Simulation summary

When CdPb4Se5 (I4/mmm) (+2% biaxial strain in the (110) plane) is calculated with r²SCAN, the theoretical minimum direct energy gap is 1.030 eV.
When SbGaCl₆ (C2) is calculated with DD-r2SCANH, the theoretical minimum direct energy gap is 5.107 eV and the median optical transition energy is 8.858 eV.
When C₆H₆O₄ (P2₁) (under an applied pressure of 4 GPa) is calculated with PBEsol+D3, the theoretical minimum direct energy gap is 2.991 eV.
We ran HSE06 on KBaAs (potassium barium arsenide) (P6̄2m) (in the KBaSb lattice) and found that its theoretical minimum direct energy gap is 0.847 eV and its hole eff. mass (directional harmonic avg.) is 0.364 m0.
We ran HSEsol on Hf2TiSe6 (C2/m) (+1% uniaxial strain along [010]) and found that its theoretical minimum direct energy gap is 0.683 eV.
When SnGe3O8 (C2/m) (-1% uniaxial strain along [100]) is calculated with HSE06@PBE, the theoretical minimum direct energy gap is 3.175 eV.
We ran HSE06 on Pb4CdS3Se2 (I4/mmm) and found that its theoretical minimum direct energy gap is 1.021 eV and its median optical transition energy is 3.484 eV.
We ran DD-RSH-CAM on n = 2 Ruddlesden–Popper Sr₃Ti₂O₇ ((100) in-plane biaxial strain of +1.5%) and found that its theoretical minimum direct energy gap is 4.942 eV.
When BiInS₃ (bismuth indium sulfide) (Cmc2₁) is calculated with LDA, the theoretical minimum direct energy gap is 1.482 eV. Experimentally, BiInS3 (Pnma) has a band gap of 1.3 eV (film, 500 nm, optical absorption).
When InScB₂N₄ (I4̄2m) is calculated with HSE06, the theoretical minimum direct energy gap is 3.522 eV, the G_VRH is 68.27 GPa, the polycrystalline Young's modulus (Hill) is 186.1 GPa, the C11 is 300.8 GPa, the C12 is 176.1 GPa and the C13 is 157.0 GPa.
We ran HSE06@PBE on YGaN₂ (yttrium gallium nitride) (P3m1) and found that its theoretical minimum direct energy gap is 2.495 eV.
We ran HISS on Ba₂UZnO₆ (barium uranium zinc oxide) (Fm3̄m) and found that its theoretical minimum direct energy gap is 4.524 eV.
When Ba₂La₂Cu₂Se₃S₃ (Pm) ((001) in-plane biaxial strain of +4.5%) is calculated with HSE06, the theoretical minimum direct energy gap is 2.030 eV, the ΔE vs. the undeformed cell is 29.39 meV per atom and the mean biaxial stress (tension positive) is 3.364 GPa.
When CaPb₂Hf₃O₉ (calcium lead hafnium oxide) (Cmmm) (under an applied pressure of 4.5 GPa) is calculated with r²SCAN, the theoretical minimum direct energy gap is 3.658 eV.
When K₃In₂Br₅ (potassium indium bromide) (I4/mmm) (-3.6% (100) biaxial strain, out-of-plane dimension fixed) is calculated with HSE06, the theoretical minimum direct energy gap is 2.018 eV.
We ran HSE06 on Cu₂TiS₃ (copper titanium sulfide) (Cc) and found that its theoretical minimum direct energy gap is 1.542 eV.
When stannite Cu₂CdSiTe₄ (I4̄2m) ((100) in-plane biaxial strain of -3%) is calculated with HSE06, the theoretical minimum direct energy gap is 1.219 eV.
When Li₂CdSiS₂Se₂ (Cc) ((001) in-plane biaxial strain of -1.5%) is calculated with HSE12, the theoretical minimum direct energy gap is 3.457 eV.
When C₁₀HgMn₂O₁₀ (P1̄) (under an applied pressure of 1.5 GPa) is calculated with rev-vdW-DF2, the theoretical minimum direct energy gap is 3.041 eV.
We ran HSE06 on ramsdellite-type TiO₂ (+3% axial strain along [010] at fixed cross-section) and found that its theoretical minimum direct energy gap is 4.158 eV, its hole eff. mass (directional harmonic avg.) is 1.578 m0, its ΔE vs. the undeformed cell is 11.45 meV per atom and its uniaxial stress (+ tensile, − compressive) is 10.34 GPa. Experiment gives unstrained TiO2 (anatase, I41/amd) a smallest direct gap of 3.98 eV (experiment quoted from earlier work) and a hole mass of 0.8 m_e.
When TlInF₆ (thallium indium fluoride) (R3̄) is calculated with HSE06 (remark: doubtful: it relaxed to a cell whose proportions differ from the given one's by over 8%), the theoretical minimum direct energy gap is 4.562 eV and the hole eff. mass (directional harmonic avg.) is 1.307 m0.
When Ti₃PtS₈ (titanium platinum sulfide) (R3̄m) ((0001) in-plane biaxial strain of +1.5%) is calculated with GW (G0W0@HSE06), the theoretical minimum direct energy gap is 1.170 eV.
When rock-salt RbCl is calculated with HSE06@PBE, the theoretical minimum direct energy gap is 6.334 eV. In the lab, RbCl (Fm-3m) shows a band gap of 8.2 eV (rocksalt, 80 K, direct, Γ15(3/2)-Γ1 interband threshold, optical absorption).
We ran SCAN on SrSbAsO₆ (P312) (sheared by +4.5% between the [11̄00] and [0001] axes) and found that its theoretical minimum direct energy gap is 3.922 eV.